DFT results

CuBiTe₂ (Pnma, no. 62) by HSE06+D3(BJ) → calculated band gap 0.59 eV
Ca2HfZrO6 (P4/mmm) by GGA-PBE → calculated band gap 3.47 eV
ordered InSb₀.₂₅P₀.₇₅ (P4̄3m, no. 215) by HSE → calculated band gap 0.65 eV
Mo₂Ta₂Se₃Te₅, sheet by DFT-LDA → calculated band gap 0.00 eV
Cr₂Si (P3̄m1, no. 164), (112̄0) in-plane biaxial strain of -2.4% by GGA-PBE (remark: doubtful) → calculated band gap 0.00 eV
ordered Mg₀.₅Zn₀.₅Se (R3m, no. 160), (0001) biaxial strain, ε_∥ = +1.5%, ε_⊥ = 0 by DFT-LDA → calculated band gap 1.45 eV
Mg₄CuSe₅ (I4/mmm, no. 139), (001) in-plane biaxial strain of +1.5% by PW91 → calculated band gap 0.00 eV
ScTaO₄ (Pc, no. 7), (010) in-plane biaxial strain of +2% by GGA-PBE → calculated band gap 3.04 eV
Hf4S7Se (R3m) by GGA-PBE → calculated band gap 0.56 eV
chalcopyrite MgSiN₂ (I4̄2d, no. 122), (001) in-plane biaxial strain of -2.4% by GGA-PBEsol → calculated band gap 3.30 eV; vs expt.: unstrained MgSiN2 (wurtzite-type superstructure, orthorhombic, Pna21): band gap = 5.6 eV (powder, X-ray absorption and emission spectroscopy)
ordered Mg₀.₅Zn₀.₅O (P4̄m2, no. 115), +5.4% [100]/[001] shear strain by AM05 → calculated band gap 1.90 eV; vs expt.: Mg0.5Zn0.5O (alloy): band gap = 4.5 eV (film)
wurtzite CdSe, uniaxial strain ∥ [0001]: +2%, transverse dimensions constant by PBEsol0 → calculated band gap 1.83 eV; vs expt.: unstrained CdSe (P63mc): band gap = 1.7 eV (300 K)
Pb₂ZrSnO₆ (P4mm, no. 99), at 7.5 gigapascals by HSE06@PBE → calculated band gap 3.50 eV
P-AuBr, uniaxial strain ∥ [100]: -2.25%, transverse dimensions constant by HSE06@PBE → calculated band gap 2.30 eV
CsO (Immm, no. 71), at 1 gigapascals by HSE06@PBE → calculated band gap 3.33 eV
rock-salt LiCl (Fm3̄m, no. 225), (111) biaxial strain, ε_∥ = +3%, ε_⊥ = 0 by GW (G0W0 from LDA) → calculated band gap 8.76 eV; vs expt.: unstrained LiCl (Fm-3m): band gap = 9.33 eV
CoIrAl₂ (P4/mmm, no. 123) by r²SCAN → calculated band gap 0.00 eV
ordered AlP₀.₅As₀.₅ (R3m, no. 160) by PBE0@PBE → calculated band gap 2.72 eV
BaCaHfTiO₆ (F4̄3m, no. 216) by GGA-PBE → calculated band gap 2.43 eV
Li₂Sn₂O₅ (Ccc2, no. 37) by GGA-PBE → calculated band gap 1.66 eV
LaY₄N₅ (R3̄m, no. 166), (0001) in-plane biaxial strain of +1% by HSE → calculated band gap 0.97 eV
In₂Ge₂O₇ (Fd3̄m, no. 227), (110) in-plane biaxial strain of +0.5% by GLLB-SC → calculated band gap 3.30 eV; vs expt.: unstrained In2Ge2O7 (C2/m): band gap = 4.43 eV
LiLa₄CuO₈ (Cmmm, no. 65) by MS2 → calculated band gap 1.31 eV
Ni₃Ga₂Sn₂ (Cm, no. 8), uniaxial strain ∥ [100]: +2%, transverse dimensions constant by PW91 → calculated band gap 0.00 eV